KInSi (P-6m2) / r²SCAN+D4 / cell volume per atom: 31 Å³/atom
TaCuZn₂ (P4/mmm) / PET-OMAD-S (machine-learned potential) / cell volume per atom: 14 Å³/atom
Ti₂NbIn (P4/mmm) / PBEsol / cell volume per atom: 18 Å³/atom
Cu2Co2PtNi (P4/mmm) / PET-OMat-S (machine-learned potential) / cell volume per atom: 12 Å³/atom
Cd₇Sn (Fm-3m) / HSE06 / cell volume per atom: 23 Å³/atom
Rb2MnGeS4 (I-42m) / HSE06 / cell volume per atom: 26 Å³/atom
MgZnSSe (R3m), at 0.5 GPa / MACE-MPA-0 (machine-learned potential) / cell volume per atom: 23 Å³/atom
In2AlGaSe6 (P1) / PBEsol / cell volume per atom: 26 Å³/atom
ScTl₂InCl₆ (R3), +3% uniaxial strain along [1-100] / MACE-MPA-0 (machine-learned potential) / cell volume per atom: 34 Å³/atom
PtTe (R-3m), +1.6% biaxial strain in the (0001) plane / rVV10 / cell volume per atom: 25 Å³/atom; vs measured: unstrained PtTe (R-3m): volume = 22.65 Å³/atom (diffraction)
V2Sn (I4/mmm) / HSE06 / cell volume per atom: 15 Å³/atom
MoOBr₄ (P1) / HSE06+D3(BJ) / cell volume per atom: 25 Å³/atom
K2AgSb (Cmcm) / PBEsol / cell volume per atom: 33 Å³/atom; vs measured: K2AgSb (C2221): volume = 33.97 Å³/atom (diffraction)
WPt₅ (P-62m), at 3 GPa / OFR2 / cell volume per atom: 15 Å³/atom
β-Sn, +2.4% biaxial strain in the (100) plane / PBEsol / cell volume per atom: 27 Å³/atom; vs measured: unstrained Sn (I41/amd): volume = 27.06 Å³/atom (298 K, diffraction)
Sr₃CaO₄ (Cmmm) / r2SCAN / cell volume per atom: 16 Å³/atom